DFT results

compound & symmetry & system & experimental value & theory & remark & result \\
\hline
breithauptite (nickel antimonide) & P6₃/mmc & -1% axial strain in the [0001] direction & - & PBEsol & - & lowest optical phonon at the zone centre (negative if imaginary) 132.6 cm⁻¹ \\
GeZr₂NbO₈ & P4̄m2 & at the lattice parameters of HfZr₂NbO₈ & - & PBE & doubtful & density of states within about 0.4 eV of the Fermi level 0.214 states/eV per atom \\
Cu₃TeS₃Cl & R3m & under biaxial strain of -2.4% in the (101̄0) plane & - & PBE+D3(BJ) & - & mean electron effective mass 0.35 m_e \\
alpha-Zr & P63/mmc & - & Debye temperature = 291 K (compiled low-temperature limit) & CHGNet 0.3.0 (machine-learned potential) & - & elastic Debye temperature 142.0 K \\
platinum & - & - & bulk modulus = 278.3 GPa (298 K, isothermal) & r2SCAN & - & bulk modulus 272 GPa \\
MgBi₂TiO₆ & R3̄ & under biaxial strain of +3% in the (0001) plane & - & vdW-DF & - & volume 14 Å³/atom \\
MnFe₃Pd₂Pt₂ & P4mm & - & - & PET-OMat-S (machine-learned potential) & - & elastic constant C44 92.88 GPa; Poisson's ratio (Hill average) 0.302; longitudinal speed of sound in a polycrystal 4.548 km/s; transverse speed of sound in a polycrystal 2.423 km/s; elastic Debye temperature 333.1 K \\
K2TlSbBr6 & Fm-3m & - & - & PBEsol & - & density 3.772 g/cm³; mean distance to the nearest neighbour 3.062 Å; lattice constant a 11.59 Å; mean distance from the Sb site to its 6 nearest neighbours 2.771 Å \\
VSeTe & - & 2D sheet, biaxial strain ε_∥ = +0.5% & - & PBEsol & - & electron affinity 5.2 eV \\
SrSnTi₂O₆ & P4/mmm & - & - & HSE03 & - & calculated smallest direct gap 2.454 eV \\
Mn₃SSe₂ & C2/m & (010) biaxial strain, ε_∥ = +4.5%, ε_⊥ = 0 & - & PBE & - & net magnetic moment 0.0 μB/atom \\
Mn & Fm-3m & started as fcc & - & PBEsol & - & density of states at the Fermi level 1.451 states/eV per atom; mean Fermi velocity 4.147 10⁵ m/s \\
BaGa₂Al₂ & C2/m & - & - & PBEsol & - & density 4.868 g/cm³; mean distance to the nearest neighbour 2.806 Å; lattice constant a 11.94 Å; lattice constant b 4.526 Å; lattice constant c 9.045 Å; β of the conventional cell 112.5 ° \\
rutile (titanium dioxide) & - & under biaxial strain of +1.5% in the (001) plane & unstrained TiO2 (rutile, P42/mnm): highest zone-centre phonon = 826 cm⁻¹ (Raman) & GFN1-xTB (tight binding) & without LO-TO splitting & highest zone-center phonon frequency 640 cm-1 \\
magnesium oxide & - & +1.5% strain along [110], no Poisson relaxation & unstrained MgO (NaCl type, Fm-3m): electronic permittivity = 2.95 (infrared reflectivity oscillator fit); unstrained MgO (fcc, Fm-3m): refractive index = 1.736 (at 589 nm) & PBE & - & lowest optical phonon at the zone centre (negative if imaginary) 350.0 cm⁻¹; mean electronic relative permittivity 3.185; long-wavelength refractive index (mean over directions) 1.784 \\
BaSr2Ti3O9 & Cmmm & - & - & rigid-ion Morse (force field) & - & volume 12 Å³/atom \\
YAsSe₂Te₂ & P6̄m2 & - & - & r2SCAN+SOC & - & density of states within about 0.2 eV of the Fermi level 0.567 states/eV per atom \\
Zn₇S₄Se₃ & R3m & R3m atomic arrangement with 29% mixed pairs & - & Stillinger-Weber (force field) & - & lowest optical phonon at the zone centre (negative if imaginary) 34.98 cm⁻¹ \\
HfTaC₂ & P4/mmm & - & - & PBE & - & bulk modulus 283 GPa \\
Ge₂As₂Te₅ & P3̄m1 & at 6 GPa & - & LDA & - & volume 24 Å³/atom \\
In8AsPSb6 & Imm2 & - & - & r2SCAN & - & longest distance from Sb to its first shell of neighbours 2.857 Å \\
Pb₂HfSnO₆ & I4/m & - & - & mBJ & - & hole mass (harmonic mean over directions) 1.028 m_e \\
Ge₄SSe₇ & C2 & under biaxial strain of +0.5% in the (010) plane & - & PBE & doubtful & hole mass (harmonic mean over directions) 0.538 m_e \\
strontium chloride & Pnnm & - & SrCl2 (Fm-3m): band gap = 7.5 eV (Cl K and L2) & HSEsol & - & calculated band gap 6.6 eV \\
BaSrIn₂O₅ & Cc & +1.5% axial strain in the [100] direction & - & PBE+rVV10L & - & calculated band gap 0.9 eV \\
Cs₂BaPbCl₆ & P4/mmm & at 2 GPa & - & HSE06@PBE & - & calculated band gap 3.3 eV \\
TaNbSi₄ & P2 & - & - & PET-MAD-S 1.6 (machine-learned potential) & - & volume 14 Å³/atom \\
KBa4Sb3O & I4/mcm & -0.75% biaxial strain in the (010) plane & - & PBE & - & volume 37 Å³/atom \\
SrZrN₂ & R3̄m & - & - & rev-vdW-DF2 & - & shear modulus (Hill average) 112.6 GPa; Young's modulus (Hill average) 271.5 GPa; elastic constant C11 309.9 GPa; elastic constant C12 77.97 GPa; elastic constant C13 68.81 GPa \\
Mn₃AsC & Pm3̄m & - & - & LDA (VWN) & not the ground state & density of states within about 0.2 eV of the Fermi level 0.989 states/eV per atom; spin polarisation near the Fermi level -10.93 %; largest spin moment on one atom 0.864 μB \\
Pt₂AgCuAl₁₂ & P3m1 & at 20 GPa & - & rSCAN & - & density of states within about 0.4 eV of the Fermi level 0.301 states/eV per atom \\
BaPbTi₂O₆ & P4/mmm & - & - & r2SCAN & - & volume 13 Å³/atom \\